| Compound | Space group | Case | Method | Workfunction [eV] | measured |
|---|---|---|---|---|---|
| TiTaRe2 | R-3m | (11-26) surface | r²SCAN | 3.97 | - |
| SnSb2(01-11) slab | P-3m1 | - | r2SCAN+rVV10 | 4.26 | - |
| Sr3W2O7 | I4/mmm | (001) surface | r²SCAN | 1.68 | - |
| Y2InN(001) slab | Cmcm | - | r²SCAN | 2.98 | - |
| CaNiCuP2(102) slab | P4/nmm | NSP calculation | r²SCAN | 4.14 | - |
| YSiF(100) slab | P4/nmm | - | r²SCAN | 3.06 | - |
| FeCoB | Fmmm | (210) surface | r²SCAN | 4.58 | - |
| Sc6SiN4 | I4/mmm | (110) surface | PBEsol | 3.09 | - |
| Tm3S4(001) slab | Pmmm | - | r2SCAN+rVV10 | 3.56 | - |
| LaWB4(131) slab | Cmmm | - | r²SCAN | 3.52 | - |
| BiSn4PTe4 | I4/m | (310) surface | r²SCAN | 4.16 | - |
| TiNbRu4Ga2(111) slab | P4/mmm | - | PBEsol | 4.21 | - |
| Mn3Al4Ge2(010) slab | Fdd2 | - | r²SCAN | 4.20 | - |
| Pd3CuZn5(110) slab | C2/m | same facet, different termination | r²SCAN | 4.73 | - |
| Ca2CoMnN2(112) slab | P4_2/mnm | - | r²SCAN | 2.80 | - |
| YAsSe(001) slab | Cmce | - | r²SCAN | 5.73 | - |
| Rb2Ag5Au5(010) slab | Pmmm | same facet, different termination | r²SCAN | 2.88 | - |
| Ba6Sn2NH(110) slab | Fm-3m | - | r²SCAN | 1.90 | - |
| Ti3NbN4 | P63/mmc | (10-10) surface | r²SCAN | 3.21 | - |
| Ba2IrB | Cmcm | (010) surface | r2SCAN+rVV10 | 2.40 | - |
| TaPd2(010) slab | Immm | - | r2SCAN+rVV10 | 4.86 | - |
| ThSn2N(010) slab | Cmcm | - | r2SCAN+rVV10 | 4.51 | - |
| Sc2Cu2In | P4/mbm | (201) surface | r²SCAN | 3.73 | - |
| CaFe2As2 | P-3m1 | (01-11) surface | r²SCAN | 3.88 | CaFe2As2 (122-type iron arsenide, I4/mmm): work function = 2.7 eV ((001) face, photoemission spectroscopy) |